NaCl-type gallium nitride
functional: r2SCAN meta-GGA
mean atomic volume: 9 Å³ per atom
experiment: GaN (P63mc): volume 11.52 Å³/atom (diffraction)

rhombohedral MoWS4 [R3m], uniaxially strained by +0.75% along [1-100]
functional: PBE+D3(BJ)
mean atomic volume: 17 Å³ per atom